Simulation summary

[PBEsol] CaWO4 (calcium tungstate) [I4_1/amd]: bulk modulus = 79 GPa [experiment: CaWO4 (I41/a): bulk modulus = 78 GPa]
[PBE] InPt3 [Pm-3m], in the Ag3In lattice: bulk modulus = 84 GPa
[PET-OMAD-S (machine-learned potential)] NiAl (nickel monoaluminide) [R-3m]: bulk modulus = 156 GPa [experiment: NiAl (Pm-3m): bulk modulus = 158 GPa]
[r²SCAN] Al2NP [R-3m]: bulk modulus = 158 GPa
[PBEsol] rock-salt AgBr [Fm-3m], at 2 GPa: bulk modulus = 63 GPa [experiment: AgBr (rock salt, Fm-3m) at ambient pressure: bulk modulus = 40.6 GPa (298 K, adiabatic, ultrasonic pulse)]
[PET-MAD-S 1.6 (machine-learned potential)] C2MoTa [R3m]: bulk modulus = 226 GPa
[PET-OMAD-S (machine-learned potential)] AgY [R-3m]: bulk modulus = 68 GPa [experiment: AgY (Pm-3m): bulk modulus = 70.1 GPa (single crystal, from measured single-crystal elastic constants)]
[PBEsol] KAuF4 [I4/mcm]: bulk modulus = 24 GPa
[PBEsol] BGaNP [P3m1], -3% (0001) biaxial strain: bulk modulus = 204 GPa
[GFN1-xTB (tight binding)] AgCuI2 [P-4m2]: bulk modulus = 47 GPa
[PBEsol] rock-salt zirconium carbide: bulk modulus = 237 GPa [experiment: bulk modulus = 223 GPa (cubic, 293 K, polycrystal average from single-crystal data)]
[PET-OMAD-S (machine-learned potential)] KNa3O2 [Pn-3m]: bulk modulus = 43 GPa
[PBEsol] Al2As2InSb [I-4m2]: bulk modulus = 60 GPa
[PET-OMAD-S (machine-learned potential)] BGaP2 [P-4m2]: bulk modulus = 114 GPa
[PBEsol] zinc-blende beryllium telluride: bulk modulus = 60 GPa [experiment: bulk modulus = 66.8 GPa (zinc blende (B3), powder, 300 K)]
[PET-OMAD-S (machine-learned potential)] famatinite-type InGa3P4 [I-42m]: bulk modulus = 75 GPa